Calculated properties

With optB88-vdW, we obtain for LiVPtHg [F-43m] (on the lattice of LiVPtZn) a Voigt-Reuss-Hill Poisson ratio ν_VRH of 0.423. Calculations on HfMgNi4 [F-43m, #216] with r2SCAN meta-GGA yield a Voigt-Reuss-Hill Poisson ratio ν_VRH of 0.300, a polycrystalline longitudinal sound velocity of 5.457 km s⁻¹, a polycrystalline shear wave velocity of 2.917 km s⁻¹ and a Debye temperature from elastic constants of 412.8 K. With r2SCAN meta-GGA, we obtain for Cr4MgMo [F-43m, #216] a Voigt-Reuss-Hill Poisson ratio ν_VRH of 0.306, a polycrystalline longitudinal sound velocity of 6.993 km s⁻¹, a polycrystalline shear wave velocity of 3.697 km s⁻¹ and a Debye temperature from elastic constants of 522.1 K. Calculations on ZrIr7 [Fm-3m] with DFT (PBEsol) yield a Voigt-Reuss-Hill Poisson ratio ν_VRH of 0.254, a polycrystalline longitudinal sound velocity of 5.445 km s⁻¹, a polycrystalline shear wave velocity of 3.127 km s⁻¹ and a Debye temperature from elastic constants of 423.1 K. Calculations on SbTa [P213, #198] with DFT (PBEsol) yield a Voigt-Reuss-Hill Poisson ratio ν_VRH of 0.302, a polycrystalline longitudinal sound velocity of 4.459 km s⁻¹, a polycrystalline shear wave velocity of 2.373 km s⁻¹ and a Debye temperature from elastic constants of 293.4 K. Calculations on HfMn2Zn3 [P4/mmm, #123] (on the lattice of HfTi2Zn3) with HSE06 hybrid DFT yield a Voigt-Reuss-Hill Poisson ratio ν_VRH of 0.307. With DFT (PBEsol), we obtain for NaSrGeNbO6 [F-43m] a Voigt-Reuss-Hill Poisson ratio ν_VRH of 0.250, a polycrystalline longitudinal sound velocity of 7.984 km s⁻¹, a polycrystalline shear wave velocity of 4.612 km s⁻¹ and a Debye temperature from elastic constants of 675.4 K. Calculations on NbRh2 [Fd-3m, #227] (on the lattice of NbCo2) with HSE12 yield a Voigt-Reuss-Hill Poisson ratio ν_VRH of 0.358, a polycrystalline longitudinal sound velocity of 8.217 km s⁻¹, a polycrystalline shear wave velocity of 3.863 km s⁻¹ and a Debye temperature from elastic constants of 561.1 K. Calculations on KN2Ta [Fd-3m, #227] with DFT (PBEsol) yield a Voigt-Reuss-Hill Poisson ratio ν_VRH of 0.389, a polycrystalline longitudinal sound velocity of 5.392 km s⁻¹, a polycrystalline shear wave velocity of 2.295 km s⁻¹ and a Debye temperature from elastic constants of 277.6 K. Calculations on TaRuPd4 [F-43m] (on the lattice of TaRuNi4) with r2SCAN meta-GGA yield a Voigt-Reuss-Hill Poisson ratio ν_VRH of 0.349, a polycrystalline longitudinal sound velocity of 7.743 km s⁻¹, a polycrystalline shear wave velocity of 3.728 km s⁻¹ and a Debye temperature from elastic constants of 545.6 K. With r2SCAN meta-GGA, we obtain for CrMn2Pt [Fm-3m] (remark: doubtful) a Voigt-Reuss-Hill Poisson ratio ν_VRH of 0.335. With r2SCAN meta-GGA, we obtain for KO6PbTa2 [Fm-3m, #225] a Voigt-Reuss-Hill Poisson ratio ν_VRH of 0.303, a polycrystalline longitudinal sound velocity of 6.111 km s⁻¹, a polycrystalline shear wave velocity of 3.247 km s⁻¹ and a Debye temperature from elastic constants of 458.8 K. Measurements on TaV2 (Fd-3m) find a Poisson's ratio of 0.375 (300 K, resonant ultrasound spectroscopy) and a Debye temperature of 295 K (polycrystal, from elastic constants, resonant ultrasound spectroscopy). With r2SCAN meta-GGA, we obtain for C15 TaV2 [Fd-3m] a Voigt-Reuss-Hill Poisson ratio ν_VRH of 0.423, a polycrystalline longitudinal sound velocity of 4.916 km s⁻¹, a polycrystalline shear wave velocity of 1.798 km s⁻¹ and a Debye temperature from elastic constants of 246.7 K. With DFT (PBEsol), we obtain for Mo3Au [Pm-3n] a Voigt-Reuss-Hill Poisson ratio ν_VRH of 0.363, a polycrystalline longitudinal sound velocity of 5.369 km s⁻¹, a polycrystalline shear wave velocity of 2.487 km s⁻¹ and a Debye temperature from elastic constants of 333.9 K. Calculations on Nb6SiW [Pm-3, #200] with r2SCAN meta-GGA yield a Voigt-Reuss-Hill Poisson ratio ν_VRH of 0.321, a polycrystalline longitudinal sound velocity of 5.709 km s⁻¹, a polycrystalline shear wave velocity of 2.934 km s⁻¹ and a Debye temperature from elastic constants of 379.4 K. With DFT (PBEsol), we obtain for Cl6Cs2Th [Fm-3m, #225] a Voigt-Reuss-Hill Poisson ratio ν_VRH of 0.292, a polycrystalline longitudinal sound velocity of 2.011 km s⁻¹, a polycrystalline shear wave velocity of 1.089 km s⁻¹ and a Debye temperature from elastic constants of 111.8 K. Calculations on Ac2FeNaO6 [Fm-3m, #225] with DFT (PBEsol) (remark: not the ground state) yield a Voigt-Reuss-Hill Poisson ratio ν_VRH of 0.290, a polycrystalline longitudinal sound velocity of 5.378 km s⁻¹, a polycrystalline shear wave velocity of 2.927 km s⁻¹ and a Debye temperature from elastic constants of 421.6 K. With DFT (PBEsol), we obtain for Cr3Al [Pm-3n] a Voigt-Reuss-Hill Poisson ratio ν_VRH of 0.258, a polycrystalline longitudinal sound velocity of 7.864 km s⁻¹, a polycrystalline shear wave velocity of 4.490 km s⁻¹ and a Debye temperature from elastic constants of 654.0 K. Calculations on AlSr3 [P4/mmm, #123] with DFT (PBEsol) (remark: doubtful) yield a Voigt-Reuss-Hill Poisson ratio ν_VRH of 0.242. Calculations on BaSrScFeO6 [F-43m] with HSE06 hybrid DFT (remark: not the ground state) yield a Voigt-Reuss-Hill Poisson ratio ν_VRH of 0.242, a polycrystalline longitudinal sound velocity of 7.166 km s⁻¹, a polycrystalline shear wave velocity of 4.180 km s⁻¹ and a Debye temperature from elastic constants of 598.7 K. With r2SCAN meta-GGA, we obtain for AgCo [P21/m, #11] a Voigt-Reuss-Hill Poisson ratio ν_VRH of 0.364, a polycrystalline longitudinal sound velocity of 4.328 km s⁻¹, a polycrystalline shear wave velocity of 2.003 km s⁻¹ and a Debye temperature from elastic constants of 275.9 K. Experiment gives Ar (Fm-3m) a Poisson's ratio of 0.261 (solid, 76.8 K, Hill average of single-crystal elastic constants). Calculations on fcc argon with HSE06+D3 yield a Voigt-Reuss-Hill Poisson ratio ν_VRH of 0.279. With HSE06 hybrid DFT, we obtain for KHgBr3 [Pm-3m] a Voigt-Reuss-Hill Poisson ratio ν_VRH of 0.353, a polycrystalline longitudinal sound velocity of 2.901 km s⁻¹, a polycrystalline shear wave velocity of 1.383 km s⁻¹ and a Debye temperature from elastic constants of 142.3 K. Calculations on Mg2NY6 [Fm-3m, #225] with DFT (PBEsol) yield a Voigt-Reuss-Hill Poisson ratio ν_VRH of 0.241, a polycrystalline longitudinal sound velocity of 4.772 km s⁻¹, a polycrystalline shear wave velocity of 2.787 km s⁻¹ and a Debye temperature from elastic constants of 311.4 K. With rev-vdW-DF2, we obtain for FSe2 [C2/m, #12] a Voigt-Reuss-Hill Poisson ratio ν_VRH of 0.310. Calculations on CdHfNi4 [F-43m, #216] with r2SCAN meta-GGA yield a Voigt-Reuss-Hill Poisson ratio ν_VRH of 0.304, a polycrystalline longitudinal sound velocity of 5.184 km s⁻¹, a polycrystalline shear wave velocity of 2.751 km s⁻¹ and a Debye temperature from elastic constants of 387.9 K. With DFT (PBEsol), we obtain for AlN2Ti7 [Fm-3m, #225] a Voigt-Reuss-Hill Poisson ratio ν_VRH of 0.295, a polycrystalline longitudinal sound velocity of 7.797 km s⁻¹, a polycrystalline shear wave velocity of 4.205 km s⁻¹ and a Debye temperature from elastic constants of 581.8 K. With r2SCAN meta-GGA, we obtain for PdP2 [Pa-3] (on the lattice of NiP2) a Voigt-Reuss-Hill Poisson ratio ν_VRH of 0.322, a polycrystalline longitudinal sound velocity of 8.404 km s⁻¹, a polycrystalline shear wave velocity of 4.305 km s⁻¹ and a Debye temperature from elastic constants of 604.7 K. With r2SCAN meta-GGA, we obtain for Cd3Cl3Sb [Pm-3m, #221] (on the lattice of Cd3SbBr3) a Voigt-Reuss-Hill Poisson ratio ν_VRH of 0.272, a polycrystalline longitudinal sound velocity of 3.465 km s⁻¹, a polycrystalline shear wave velocity of 1.939 km s⁻¹ and a Debye temperature from elastic constants of 210.4 K. With r2SCAN meta-GGA, we obtain for YGaBr6 [Fm-3m] a Voigt-Reuss-Hill Poisson ratio ν_VRH of 0.287, a polycrystalline longitudinal sound velocity of 4.062 km s⁻¹, a polycrystalline shear wave velocity of 2.220 km s⁻¹ and a Debye temperature from elastic constants of 220.3 K. Calculations on Fe4Ni2PdPt [Cmmm, #65] with DFT-LDA yield a Voigt-Reuss-Hill Poisson ratio ν_VRH of 0.306, a polycrystalline longitudinal sound velocity of 5.742 km s⁻¹, a polycrystalline shear wave velocity of 3.037 km s⁻¹ and a Debye temperature from elastic constants of 445.4 K. Calculations on BaCuZn3 [Pm-3m, #221] with HSE06 hybrid DFT yield a Voigt-Reuss-Hill Poisson ratio ν_VRH of 0.264, a polycrystalline longitudinal sound velocity of 3.616 km s⁻¹, a polycrystalline shear wave velocity of 2.047 km s⁻¹ and a Debye temperature from elastic constants of 239.3 K.